| formula | symmetry | system | theory | result | measured |
|---|---|---|---|---|---|
| bismuth niobate | I41/amd | - | HSE | volume 15.6 Å³/atom | BiNbO4 (P-1): volume = 13.55 Å³/atom (diffraction) |
| EuCoGe3 | I4mm | - | r²SCAN | volume 18.1 Å³/atom | - |
| NiPd5GeSi2 | Amm2 | - | r²SCAN | electron-phonon coupling constant λ 0.300; electrons' mean free path at 300 K 10.41 nm | - |
| cubic boron nitride | - | +2% uniaxial strain along [001], other dimensions held | GGA-PBEsol | energy relative to the unstrained cell 5.519 meV/atom; uniaxial stress, positive in tension 15.51 GPa | - |
| TiSn5In2O2 | I4/mmm | - | r2SCAN+D3(BJ) | volume 22.5 Å³/atom | - |
| tin(II) bromide | C2/m | at 2 GPa | r2SCAN+rVV10 | calculated band gap 1.76 eV | SnBr2 (Pnma) at ambient pressure: band gap = 3.5 eV (single crystal, 300 K, optical absorption) |
| Hf2Nb2CN3 | P4/mmm | - | r2SCAN-L | formation energy -1.37 eV/atom | - |
| 10H-zinc sulfide | P63mc | - | r2SCAN+D3(BJ)-ATM | calculated band gap 2.77 eV | ZnS (phase not stated): band gap = 3.6 eV (bulk) |